DFT results

CuAgHgSnSe2Te2 (C2), +0.8% biaxial strain in the (010) plane by PET-OMat-S (machine-learned potential) -> mean atomic volume 30.2 Å³/atom
Rb4BiAsSb4 (Fmm2) by PET-MAD-S 1.6 (machine-learned potential) (remark: doubtful: it relaxed to a cell whose proportions differ from the given one's by over 8%) -> mean atomic volume 43.6 Å³/atom
CaSc2In3 (P2/m) by PET-OMAD-S (machine-learned potential) -> mean atomic volume 23.5 Å³/atom
Ba2IrCu (R3m), +0.75% biaxial strain in the (0001) plane by PET-OMAD-S (machine-learned potential) -> mean atomic volume 35.0 Å³/atom
WMnAl (I4mm) by TM -> mean atomic volume 13.3 Å³/atom
ordered Ag2ZnIn0.5Ga0.5 (Cmmm) by PET-OMat-S (machine-learned potential) -> mean atomic volume 17.7 Å³/atom
In6GaP4As3 (R3m) by DFT (PBEsol) -> mean atomic volume 25.8 Å³/atom
ordered Ga0.75Al0.25P (R3m), -1.6% uniaxial strain along [0001] by DFT (r2SCAN) -> mean atomic volume 20.1 Å³/atom
trichromium silicide (Fm-3m), -0.8% uniaxial strain along [001] by DFT (r2SCAN) (remark: doubtful) -> mean atomic volume 12.0 Å³/atom [measured: unstrained Cr3Si (Pm-3n): volume = 11.81 Å³/atom (diffraction)]
Cd6S2Te3Se (Cm) by PET-MAD-S 1.6 (machine-learned potential) -> mean atomic volume 30.7 Å³/atom
InBiSe (P21/m) by rVV10 -> mean atomic volume 33.8 Å³/atom
CaLaRhNi (Amm2) by hybrid DFT (HSE06) -> mean atomic volume 22.6 Å³/atom